DFT results

As measured, CaF2 (Fm-3m) has a volume of 13.58 Å³/atom (diffraction). According to HSE06, CaF2 [Pnma] has a cell volume per atom of 13 Å^3/atom.

According to r2SCAN, SrSn$_2$P$_2$ [P$\bar{3}$m1, no. 164] has a cell volume per atom of 28 Å^3/atom.

According to r2SCAN, Li4SiO4 [C2] has a cell volume per atom of 9 Å^3/atom.

According to r2SCAN, KCaBO$_3$ [C2/c, no. 15] has a cell volume per atom of 13 Å^3/atom.

In experiments on Pb2MgWO6 (Pnma), the volume is 12.88 Å³/atom (diffraction). According to r2SCAN, Pb$_2$MgWO$_6$ [R3, no. 146] has a cell volume per atom of 13 Å^3/atom.

According to r²SCAN+rVV10, LuBi$_3$O$_4$Se$_2$ [Cm, no. 8] has a cell volume per atom of 19 Å^3/atom.

When MgTe (P63mc) is measured, the volume is 32.42 Å³/atom (diffraction). According to PBE, wurtzite MgTe [P63mc] has a cell volume per atom of 35 Å^3/atom.

According to r²SCAN+rVV10, Mn2CrGe2N5 [P21] has a cell volume per atom of 12 Å^3/atom.

At the PBE level, CuMn$_2$AlSe$_4$ [P$\bar{4}$m2, no. 115] shows a cell volume per atom of 26 Å^3/atom.

At the r²SCAN+rVV10 level, Cd$_3$Mn$_2$Te$_5$ [I$\bar{4}$m2, no. 119] shows a cell volume per atom of 33 Å^3/atom.

At the r2SCAN level, CrFe2Co2B5 [P21/m] shows a cell volume per atom of 8 Å^3/atom.

At the r²SCAN+rVV10 level, RbZn2GaAs3 [P42/mmc] shows a cell volume per atom of 24 Å^3/atom.